First-principles data

With r2SCAN, we obtain for the (010) face of Pt4InSb (space group C2/m, #12) (4.0 Å thick) a density of states within about 0.2 eV of the Fermi level of 0.491 states/eV per atom.

With PBE, we obtain for villiaumite (sodium fluoride) a lattice constant a of 4.701 Å, a density of 2.684 g/cm³, a mean distance to the nearest neighbour of 2.351 Å and a mean distance from Na to its 6 nearest neighbours of 2.351 Å. In experiments on NaF (Fm-3m), a = 4.62 Å (298 K) and the density is 2.79 g/cm³ (villiaumite, cubic).

Calculations on a sheet of WMoSe4 (space group Cm) (2 layers) with r2SCAN+D3(BJ) yield a cleavage energy of 0.46 J/m2.

With PBEsol, we obtain for Ga2AlN3 (space group Imm2) a lattice constant a of 3.155 Å, a lattice constant b of 9.462 Å and a lattice constant c of 4.455 Å.

With PBEsol, we obtain for a boron substitutional on carbon (B_C) (next to 2 Hf and 4 Ti) in Hf4Ti2C3N3 (space group C2/m, #12) (11.1% B doping) a density of states within about 0.4 eV of the Fermi level of 0.257 states/eV per atom.

With LDA, we obtain for the (11-20) face of Bh CoPt (space group P-6m2, #187) (5.4 Å thick) a net magnetic moment of 1.13 μB/atom.

With PBE, we obtain for the (11-20) face of GaAl2P3 (space group P3m1, #156) (3.9 Å thick) an electron affinity of 3.75 eV.

With r2SCAN, we obtain for a tin substitutional on zinc (Sn_Zn) (site 2 of 2) in MgZn4O5 (space group I4/mmm, #139) (1 out of 20) a lattice constant a of 3.035 Å, a lattice constant c of 21.56 Å, a mean distance from the doped site to its 6 nearest neighbours of 2.314 Å and a change in volume per atom of 2.961 %.

Calculations on a 2D form of W2S3Se (space group P21/m, #11) (2 layers thick) with HSEsol yield a computed smallest direct gap of 2.143 eV.

With WC, we obtain for neutral aluminum on the phosphorus site (Al_P) in Al3GaP4 (space group P-43m, #215) (supercell of 32 atoms) a net spin moment of the cell of 2 μB and a largest spin moment on one atom of 0.190 μB.

Calculations on Sn substituting for Pb in MoPb2 (space group P3112) (1 in 18) with PBEsol yield a substitution energy of -0.77 eV.

With PBEsol, we obtain for the (010) face of orthorhombic silver indium disulfide (8.2 Å thick) an electron affinity of 4.62 eV.

Calculations on a sheet of 3R-MoS2 (space group R3m) (1 layer) with r2SCAN+rVV10 yield an ionization energy of 6.16 eV. Experiment gives MoS2 (2H monolayer, P63/mmc) an ionisation energy of 6.02 eV (monolayer, UPS).

Calculations on Ni3Cd2Sn2 (space group C2/m, #12) with r2SCAN yield a density of states within about 0.2 eV of the Fermi level of 0.556 states/eV per atom.

With r2SCAN, we obtain for the (010) face of GeSiO4 (space group P21/c, #14) (8.7 Å thick) a computed smallest direct gap of 3.422 eV.

With PBEsol, we obtain for AlRe3 (space group Fm-3m, #225) a volume of 14.3 Å³/atom.

With PBE, we obtain for the (010) face of TiVSi4 (space group Amm2, #38) (7.0 Å thick) a work function of 4.50 eV.

Calculations on iron triantimonide (FeSb3) (space group Im-3, #204) with PBE yield a lattice constant a of 9.183 Å. In the lab, it shows a = 9.212 Å (skutterudite).

Calculations on Ti2WMoS8 (space group P3m1, #156) with PBE+D3(BJ) (remark: doubtful) yield a density of states within about 0.4 eV of the Fermi level of 0.199 states/eV per atom.

With r2SCAN+rVV10, we obtain for tsumoite (bismuth monotelluride) a computed gap between filled and empty levels of 0.138 eV.

With r2SCAN, we obtain for Pd3Ag (space group I4/mmm, #139) a volume of 15.5 Å³/atom.

Calculations on the (110) face of stannic sulfide (SnS2) (space group Pa-3, #205) (4.5 Å thick) with HSE06 yield an electron affinity of 4.11 eV. In the lab, SnS2 (P-3m1) shows an electron affinity of 4.2 eV.

With PW91, we obtain for L10 TiGa a density of states within about 0.2 eV of the Fermi level of 0.692 states/eV per atom and a mean Fermi velocity of 4.259 10⁵ m/s.

With PBEsol, we obtain for Zn5S3Se2 (space group R3m, #160) a formation energy of -0.75 eV/atom.

Calculations on a magnesium substitutional on indium (Mg_In) in CuAu-ordered InGaP2 (1 out of 8) with WC (remark: doubtful: it includes the strain energy of another functional's geometry) yield a substitution energy of 0.12 eV.

With PBE, we obtain for Sn substituting for In in In2Al2S5O (space group C2) (12.5% Sn) (remark: doubtful: the moment doesn't fit the electron count, so bands are partly filled on this k-mesh) a net spin moment of the cell of 0.889 μB and a largest spin moment on one atom of 0.287 μB.

Calculations on a neutral niobium vacancy (Vac_Nb) in V2NbN3 (space group P-6m2, #187) (24-site supercell, all Δμ = 0 relative to the elemental phases) with MACE-MPA-0 (machine-learned potential) yield a formation energy of 2.18 eV.

With rev-vdW-DF2, we obtain for AgAl (space group P3m1, #156) a density of states within about 0.4 eV of the Fermi level of 0.324 states/eV per atom.

Calculations on the (100) surface of WRuO4 (space group P-421m) (7.1 Å film) with PBE (remark: doubtful: it includes the strain energy of another functional's geometry) yield a surface energy of 1.24 J/m2.

Calculations on a lithium substitutional on nickel (Li_Ni) in Heusler Ni2MnSb (space group Fm-3m, #225) (25% Li doping) with LDA yield a density of states within about 0.4 eV of the Fermi level of 0.526 states/eV per atom, a spin polarisation near the Fermi level of -16.58 %, a net spin moment of the cell of 8.245 μB and a largest spin moment on one atom of 3.562 μB.

With PBEsol, we obtain for the (11-20) face of MgCd4Se3Te2 (space group R3m, #160) (4.4 Å thick) a surface energy of 0.27 J/m2.

Calculations on the (100) surface of Ru2GaP (space group P21) (9.4 Å film) with PBEsol yield a surface energy of 2.25 J/m2.